Cu3AgCl4 in I-42m, (001)-plane biaxial strain: +1.6%
functional: hybrid DFT (HSE06)
(001) out-of-plane strain: -2.656 %

AgNi2Sn in P4/mmm
functional: AM05
density of electronic states g(E) within roughly 0.2 eV on either side of the Fermi level: 0.642 states/eV per atom
average band velocity magnitude at E_F: 3.545 10⁵ m/s

RuPb2 in I4/mcm, at a pressure of 3 GPa
functional: DFT (PBEsol)
atomic volume: 20.7 Å³/atom

Ti2Cu in P21/m
functional: DFT (PBEsol)
remark: without LO-TO splitting
highest phonon wavenumber at q = 0 (without LO–TO splitting): 271 cm-1

Ba2CoAuN in P4/mmm, at a pressure of 3 GPa
functional: hybrid DFT (HSE06)
density of electronic states g(E) within roughly 0.2 eV on either side of the Fermi level: 0.362 states/eV per atom

Cd4HgS4Te in Imm2
functional: hybrid DFT (HSE06)
atomic volume: 27.4 Å³/atom

theta-TaN in P-6m2
functional: r2SCAN+SOC
atomic volume: 10.8 Å³/atom
observed: volume = 10.78 Å³/atom (diffraction)

KBaTi2O6 in Pmm2
functional: DFT (PBEsol)
unit cell dimension a: 3.933 Å
unit-cell parameter b: 7.903 Å
cell length c: 3.973 Å
calculated density: 4.951 g cm⁻³
average nearest-neighbor distance: 2.091 Å

HfTi3Si2C6 in P3m1, -0.75% biaxial strain in the (0001) plane
functional: PET-OMat-S (machine-learned potential)
atomic volume: 12.7 Å³/atom

KSr2O6I in R-3
functional: DFT (PBEsol)
static relative permittivity: 10.3

Lu4Te5S in Pm
functional: r2SCAN+D3(BJ)
calculated E_gap: 1.18 eV

CsRbPbBrI3 in Imm2
functional: DFT (PBEsol)
electron effective mass m*: 0.20 m_0

Zr2Ni2Sn in Cmmm
functional: DFT (r2SCAN)
density of electronic states g(E) within roughly 0.2 eV on either side of the Fermi level: 0.578 states/eV per atom

Cs2PdF3Cl in Amm2
functional: DFT (PBEsol)
min. optical phonon freq. at Γ (imag. as negative): 50.88 cm-1
average ε_∞: 2.597
directionally averaged long-wavelength refractive index: 1.611

Cd2SiO4 in Fddd
functional: DD-r2SCANH
calculated E_gap: 4.47 eV

Mg3Rh3Ge in R-3m
functional: DFT (r2SCAN)
atomic volume: 16.0 Å³/atom

ZrRuIrIn in I-4m2
functional: optB86b-vdW
density of electronic states g(E) within roughly 0.4 eV on either side of the Fermi level: 0.244 states/eV per atom

InGa3P2Sb2 in Pm
functional: PET-OMat-S (machine-learned potential)
remark: without LO-TO splitting
highest phonon wavenumber at q = 0 (without LO–TO splitting): 313 cm-1

Y2NiAg in Amm2, strained +6.75% in shear between [001] and [100]
functional: MACE-MPA-0 (machine-learned potential)
total energy per atom referenced to zero strain: 10.58 meV/atom
shear stress: 2.215 GPa

Ba2Ca2Au4AsP3 in Cm
functional: DFT (PBEsol)
polycrystalline transverse sound velocity: 2.182 km/s
Debye temperature from elastic constants: 255.0 K

CuAu-ordered GaAlN2, at a pressure of 12 GPa
functional: DFT-LDA
atomic volume: 10.1 Å³/atom

PbCd3S4 in Cm, +1% biaxial strain in the (100) plane
functional: DFT (r2SCAN)
atomic volume: 26.4 Å³/atom

MgPt2Al in I4/mmm
functional: TPSS
atomic volume: 14.9 Å³/atom

MgCdO2 in R-3m
functional: SevenNet-l3i5 (machine-learned potential)
E_f: -1.82 eV/atom

BaSrCa2O8 in C2/m
functional: DFT-LDA
remark: doubtful: it includes the strain energy of another functional's geometry
E_f: -2.29 eV/atom

SrCaZr2O6 in Pmc21
functional: DFT (PBEsol)
static relative permittivity: 37.9

LaInS2 in R-3m
functional: PET-OMAD-S (machine-learned potential)
bulk modulus K: 58 GPa

Ti2CAs in R-3m
functional: DFT (PBEsol)
E_f: -0.89 eV/atom

Nb6Pt3CuNi2 in C2/m, at 5 GPa
functional: DFT (r2SCAN)
remark: without LO-TO splitting
highest phonon wavenumber at q = 0 (without LO–TO splitting): 278 cm-1

RuPt in P4/mmm
functional: r2SCAN+rVV10
atomic volume: 14.3 Å³/atom

Sc2MoZn5 in I4mm
functional: PET-OMat-S (machine-learned potential)
shear modulus (VRH average): 34.59 GPa
VRH-averaged elastic modulus E: 92.22 GPa
C11: 110.9 GPa
C12: 87.60 GPa
C13: 76.88 GPa
C33: 123.5 GPa

RbKSb2S4 in C2
functional: PET-OMat-S+D3(BJ) (machine-learned potential)
shear modulus (VRH average): 8.71 GPa
VRH-averaged elastic modulus E: 22.65 GPa
VRH Poisson's ratio: 0.300
longitudinal wave velocity of the polycrystalline aggregate: 2.980 km/s
polycrystalline transverse sound velocity: 1.593 km/s
Debye temperature from elastic constants: 170.4 K